{"compound": "MoP", "space_group": "P-6m2", "system": "+1.5% biaxial strain in the (10-10) plane", "method": "DFT-r2SCAN", "remark": "without LO-TO splitting", "top zone-centre optical mode [cm-1]": 397, "experimental value": "unstrained MoP (P-6m2): highest zone-centre phonon 409 cm⁻¹ (single crystal, Raman at room temperature)"}
{"compound": "B2 N1 P1", "space_group": "Amm2", "method": "PBE+D3", "remark": "without LO-TO splitting", "top zone-centre optical mode [cm-1]": 1395}
{"compound": "Ga1 Li1", "space_group": "Fd-3m", "method": "DFT-PBEsol", "remark": "without LO-TO splitting", "top zone-centre optical mode [cm-1]": 366}
{"compound": "C2 Hf1 Si1", "space_group": "P3m1", "method": "rSCAN", "remark": "without LO-TO splitting", "top zone-centre optical mode [cm-1]": 800}
{"compound": "B2 AuZn", "space_group": "Pm-3m", "method": "DFT-PBE", "remark": "without LO-TO splitting", "top zone-centre optical mode [cm-1]": 153}
{"compound": "LiNO3", "space_group": "R-3c", "method": "DFT-PBEsol", "remark": "without LO-TO splitting", "top zone-centre optical mode [cm-1]": 1409, "experimental value": "highest zone-centre phonon 1385 cm⁻¹ (single crystal, polarized Raman spectroscopy)"}
{"compound": "As1 W1", "space_group": "I41md", "method": "DFT-PBEsol", "remark": "without LO-TO splitting", "top zone-centre optical mode [cm-1]": 280}
{"compound": "Ag3 B2 La1", "space_group": "P6/mmm", "method": "DFT-r2SCAN", "remark": "without LO-TO splitting", "top zone-centre optical mode [cm-1]": 410}